Simulation summary

* Au2 Pd1 Sn1 in Fm-3m, No. 225: PET-OMat-S (machine-learned potential) stiffness matrix element C11 92.03 GPa, stiffness matrix element C12 109.8 GPa, stiffness matrix element C44 30.21 GPa
* Co1 Ni2 Pt1 Si4 in Pm, No. 6: SevenNet-0 (machine-learned potential) (remark: doubtful: it relaxed to a cell whose proportions differ from the given one's by over 8%) enthalpy of formation -0.6 eV atom⁻¹
* Al2 As4 B1 Ga1 in P-42m, No. 111, (001)-plane biaxial strain: +1.2%: HSE06@PBE calculated minimum direct energy gap 1.476 eV
* D023 TiAl3 in I4/mmm: r2SCAN DOS within ~0.2 eV of E_F 0.316 states/eV per atom
* cubic BaSi2: PET-OMat-S (machine-learned potential) Hill shear modulus 22.91 GPa, E_Hill 59.70 GPa, stiffness matrix element C11 71.08 GPa, stiffness matrix element C12 40.26 GPa, stiffness matrix element C44 29.88 GPa, polycrystalline Poisson's ratio ν (Hill average) 0.303
* V2TaNbC4 in C2/m: PET-OMat-S (machine-learned potential) (remark: without LO-TO splitting) highest-frequency Γ mode without LO–TO splitting 673 cm^-1
* TaVN2 in P-6, +0.75% uniaxial strain along [1-100]: r2SCAN (remark: doubtful) DOS within ~0.4 eV of E_F 0.275 states/eV per atom
* SnSi7 in Pmm2: RPBE calculated minimum direct energy gap 0.431 eV
* C3 Hf1 Nb1 Ta1 in P3m1, No. 156: MACE-MPA-0 (machine-learned potential) V/N 12 Å³ per atom
* Cd3ZnTe4 in Cm, -3% biaxial strain in the (001) plane: PBEsol V/N 32 Å³ per atom
* fluorite-type Al2Cu in Fm-3m, No. 225: PBE V/N 16 Å³ per atom [experimental value: Al2Cu (I4/mcm): volume 14.96 Å³/atom (diffraction)]
* Ge1 Mg2 O6 Sn1 in R3, No. 146: PBEsol (remark: doubtful: it includes the strain energy of another functional's geometry) enthalpy of formation -2.2 eV atom⁻¹
* In2 N6 Sc3 Y1 in Cm, No. 8: PBE a-axis length 14.40 Å, b 3.303 Å, c lattice constant 6.516 Å, theoretical density 5.901 g/cm^3, average nearest-neighbor distance 2.262 Å, β (conventional cell) 102.5 deg
* Mg1 S1 Se2 Zn2 in P-3m1, No. 164: r2SCANh calculated E_gap 1.0 eV
* α-Sn in Fd-3m: LDA DOS within ~0.2 eV of E_F 0.029 states/eV per atom, Hill shear modulus 27.51 GPa, E_Hill 68.73 GPa, stiffness matrix element C11 72.11 GPa, stiffness matrix element C12 32.40 GPa, stiffness matrix element C44 34.23 GPa [experimental value: C11 69 GPa (inelastic neutron scattering), C12 29.3 GPa (inelastic neutron scattering), C44 32 GPa (inelastic neutron scattering data); Sn (I41/amd): shear modulus 19 GPa (single crystal); Sn (tetragonal, I41/amd): Young's modulus 49.9 GPa]
* ZrSi4C5 in R3m: r2SCAN V/N 11 Å³ per atom
* Cr1 Mo1 O6 in Amm2, No. 38, +3.6% (001) biaxial strain, out-of-plane dimension fixed: PBEsol m_h* (harmonic average over directions) 1.666 m₀, ΔE vs. the undeformed cell 22.70 meV atom⁻¹, mean biaxial stress (tension positive) 7.345 GPa
* Ga1 In1 N2 in P-4m2, No. 115: rev-vdW-DF2 V/N 14 Å³ per atom
* β-quartz GeO2: LAK (remark: doubtful: it includes the strain energy of another functional's geometry) total energy with respect to the Ima2 structure 30.47 meV atom⁻¹
* B2 CoFe, pressurized to 12 GPa: PBEsol net magnetization 2.2 μ_B/atom [experimental value: CoFe (CuZn type, Pm-3m) at ambient pressure: saturation moment per atom 2.35 μB (0 K, ordered state)]
* Cd2 Cr1 O4 in I4/mmm, No. 139: PBE a-axis length 3.674 Å, c lattice constant 12.37 Å, theoretical density 6.779 g/cm^3, average nearest-neighbor distance 2.006 Å, shortest center-to-vertex distance in the Cr coordination polyhedron 1.837 Å, longest Cr bond length in the first coordination shell 2.018 Å
* Ba3SeTe2 in P-6m2: rev-vdW-DF2 electron effective mass m* 0.49 m₀
* B1 RbF: MACE-MPA-0 (machine-learned potential) Hill shear modulus 12.81 GPa, E_Hill 32.44 GPa, stiffness matrix element C11 49.12 GPa, stiffness matrix element C12 10.17 GPa, stiffness matrix element C44 9.62 GPa, polycrystalline Poisson's ratio ν (Hill average) 0.267 [experimental value: shear modulus 12.7 GPa, Young's modulus 33.35 GPa (NaCl structure, polycrystal, 298 K, Voigt-Reuss-Hill average of single-crystal constants, from single-crystal elastic constants), C11 55.3 GPa (295 K), C12 14 GPa (NaCl type, single crystal, 298 K), C44 9.25 GPa (rocksalt), Poisson's ratio 0.299 (NaCl structure, polycrystal, 298 K, Voigt-Reuss-Hill average of single-crystal constants, from single-crystal elastic constants)]
* Al2 H8 K1 Rb1 in Cmmm, No. 65: SevenNet-0 (machine-learned potential) (remark: doubtful; without LO-TO splitting) highest-frequency Γ mode without LO–TO splitting 1687 cm^-1
* Fe1 Mn1 Ni9 Pt1 in P4mm, No. 99: PBE net magnetization 1.0 μ_B/atom
* Cr1 S2 in Fd-3m, No. 227, spin-polarized, FM: PBEsol a-axis length 9.299 Å, theoretical density 3.837 g/cm^3, average nearest-neighbor distance 2.319 Å
* O8 Ti3 Zr1 in C2/m, No. 12, (001)-plane biaxial strain: +2%: LDA ΔE vs. the undeformed cell 8.383 meV atom⁻¹, mean biaxial stress (tension positive) 6.452 GPa
* C2 In2 Mn3 Re3 in P4mm, No. 99: r2SCAN (remark: not the ground state) DOS within ~0.2 eV of E_F 0.706 states/eV per atom, spin polarization near E_F -32.42 %, maximum local spin moment 2.923 Bohr magnetons
* Cl4 Fe1 K1 in P2_1/c, No. 14, AFM, alternating (010) planes: r2SCAN calculated minimum direct energy gap 2.211 eV
* Bi2 Sb1 Se3 in P3m1, No. 156: PBE+D3(BJ) theoretical density 7.590 g/cm^3, average nearest-neighbor distance 2.906 Å, a-axis length 4.174 Å, c lattice constant 22.52 Å, Se-site bond distance averaged over the first neighbor shell 2.999 Å
* Ba2 O6 Sn1 Ti1 in Fm-3m, No. 225, pressurized to 6 GPa: LDA V/N 13 Å³ per atom
* As1 Ga1 In1 Sb1 in Pmm2, No. 25, uniaxial strain ε = -1% along [010]: PBE ΔE vs. the undeformed cell 0.717 meV atom⁻¹, σ (uniaxial, tension positive) -0.746 GPa